Simulation summary

Task: estimate the DFT-r2SCAN result for kesterite Cu2ZnSnSe4 (I-4) (+1.5% shear strain between [100] and [001]).
Answer: mean distance to the closest neighbouring atom 2.439 Å, minimum first-shell distance around Zn 2.458 Å and largest Zn–ligand distance in the first coordination shell 2.468 Å

Q: What does PBEsol+DMFT give for tetragonal SrMoFeP2 (I-4m2)?
A: The maximum dynamically screened moment of a d shell in the paramagnetic state is 1.638 μB and the largest instantaneous d-electron local moment is 2.216 μB.

Q: What does DFT-r2SCAN give for rock-salt YSe (Fm-3m) (at 4.5 GPa)?
A: The a-axis lattice constant is 5.668 Å, the density ρ is 6.124 g/cm3, the mean distance to the closest neighbouring atom is 2.834 Å, the minimum first-shell distance around Se is 2.834 Å, the largest Se–ligand distance in the first coordination shell is 2.834 Å and the ΔV/V0 is -4.687 %.
In the lab, YSe (Fm-3m) at ambient pressure shows a = 5.701 Å (powder X-ray diffraction).

Q: What does DFT-r2SCAN give for cubic BaYPd4 (F-43m)?
A: The density ρ is 8.996 g/cm3, the mean distance to the closest neighbouring atom is 2.919 Å, the a-axis lattice constant is 7.837 Å and the avg. NN distance at the Pd site (6 neighbors) is 2.771 Å.

Q: What does DFT-r2SCAN give for Nb2Ge3 (C2/m)?
A: The density ρ is 8.069 g/cm3, the mean distance to the closest neighbouring atom is 2.656 Å, the a-axis lattice constant is 9.338 Å, the b is 3.640 Å, the unit cell dimension c is 6.506 Å and the angle β between the conventional lattice vectors a and c is 131.3 °.

Task: estimate the DFT-r2SCAN result for orthorhombic TiVO4 (Pmc21).
Answer: bulk modulus B0 91 GPa

Q: What does PET-MAD-S 1.6 (machine-learned potential) give for tetragonal AgCu2BiF8 (I-4) (uniaxial strain ∥ [110]: -2.4%)?
A: The mean atomic volume is 13.4 A^3/atom.

Q: What does DFT-PBEsol give for orthorhombic diindium trioxide (Cmc21) (+3% biaxial strain parallel to (001), zero out-of-plane strain) (remark: doubtful)?
A: The hole effective mass (harmonic mean over directions) is 2.737 m₀.